Simulation summary

PNSe [I212121] was studied in DFT (PBEsol), where its static dielectric constant ε0 equals 10.1.
Within DFT (r2SCAN), HgZn3Te4 [P-43m] (remark: doubtful: two programs disagree under PBEsol) is found to have a static dielectric constant ε0 of 12.9.
CaPdF6 [Fm-3m] (in the SrPdF6 lattice) was studied in DFT (r2SCAN), where its static dielectric constant ε0 equals 6.7.
YVO4 (yttrium orthovanadate) [I41/amd] ((001) plane strained biaxially by -4.5%, remaining dimensions unchanged) was studied in DFT (r2SCAN), where its static dielectric constant ε0 equals 10.2. In the lab, unstrained YVO4 (I41/amd) shows a static permittivity of 11.03 (polycrystal, microwave TE01δ resonator).
SrSc2O4 (strontium scandate) [P21/m] was studied in DFT (r2SCAN), where its static dielectric constant ε0 equals 15.0.
Within DFT (PBEsol), YScSbAsO8 [I-4m2] is found to have a static dielectric constant ε0 of 20.0.
CsYO2 [R-3m] was studied in DFT (PBEsol), where its static dielectric constant ε0 equals 19.2.
Within DFT (PBEsol), K2CdZrO4 [I-4] (on the lattice of K2CdTiO4) is found to have a static dielectric constant ε0 of 7.5.
In2Al3PAs4 [I-4m2] (sheared by +1.2% between the [001] and [100] axes) was studied in DFT (PBEsol) (remark: doubtful), where its static dielectric constant ε0 equals 13.4.
Within DFT (r2SCAN), ZrSnO4 [Cmmm] is found to have a static dielectric constant ε0 of 18.4.
CsAuZnSe2 [Cmme] (sheared by +2.25% between the [001] and [100] axes) was studied in DFT (PBEsol), where its static dielectric constant ε0 equals 11.0.
RbHI2 [I4/mcm] was studied in DFT (PBEsol), where its static dielectric constant ε0 equals 8.0.
Rh2O3(II)-type gallium oxide was studied in r2SCAN+D4, where its static dielectric constant ε0 equals 15.5. Experiment gives Ga2O3 (β, monoclinic, C2/m) a static permittivity of 10.
K3Ag3Bi2 [R-3m] was studied in DFT (PBEsol) (remark: doubtful), where its static dielectric constant ε0 equals 16.4.
InAl6N7 [R3m] (+0.5% axial strain in the [0001] direction) was studied in DFT (r2SCAN), where its static dielectric constant ε0 equals 8.7.
Within DFT (PBEsol), KCuCl2 [R-3m] (+1% biaxial strain in the (0001) plane) is found to have a static dielectric constant ε0 of 3.5.
AlGaN2 [R3m] ((0001)-plane biaxial strain: +0.8%) was studied in DFT (r2SCAN), where its static dielectric constant ε0 equals 9.0.
Within DFT (r2SCAN), K2CaGe2S4 [C2/m] (remark: doubtful) is found to have a static dielectric constant ε0 of 27.3.
Mg3Zn4S5Se2 [R3m] was studied in DFT (PBEsol), where its static dielectric constant ε0 equals 8.4.
Within DFT (r2SCAN), LaYMo2N6 [Amm2] ((010)-plane biaxial strain: -0.75%) (remark: doubtful) is found to have a static dielectric constant ε0 of 25.6.
Mg3ZnSi2O8 [R-3m] (in the Mg3ZnGe2O8 lattice) was studied in DFT (PBEsol), where its static dielectric constant ε0 equals 11.2.
SrCaAlNbO6 [F-43m] was studied in r2SCAN+D3(BJ)-ATM, where its static dielectric constant ε0 equals 60.5.
BeZn3Se4 [Pm] ((010)-plane biaxial strain: +0.8%) was studied in DFT (r2SCAN), where its static dielectric constant ε0 equals 9.0.
PbFCl-type LaSeF [P4/nmm] was studied in r2SCAN+D3(BJ), where its static dielectric constant ε0 equals 16.8.
Within DFT (PBEsol), β-silicon nitride (sheared by +2.25% between the [0001] and [1-100] axes) is found to have a static dielectric constant ε0 of 8.3. In experiments on unstrained Si3N4 (β, P63/m), the static permittivity is 7.9 (ceramic, 298 K).
SnCd4Se5 [I-4] was studied in DFT (PBEsol), where its static dielectric constant ε0 equals 12.7.
Within DFT (r2SCAN), RbO2Cl [Cmcm] ((001)-plane biaxial strain: -1%) is found to have a static dielectric constant ε0 of 5.4.
AlZn2SbSO5 [P1] was studied in DFT (r2SCAN), where its static dielectric constant ε0 equals 14.9.
Within DFT (r2SCAN), LuBiO3 [R-3] is found to have a static dielectric constant ε0 of 28.1.
RbHgInBr6 [P312] was studied in r2SCAN+D3(BJ)-ATM, where its static dielectric constant ε0 equals 8.8.
Ba2CaPbSe4 [P2/m] was studied in DFT (PBEsol), where its static dielectric constant ε0 equals 18.2.
delafossite InCuO2 was studied in DFT (r2SCAN) (remark: doubtful), where its static dielectric constant ε0 equals 8.2.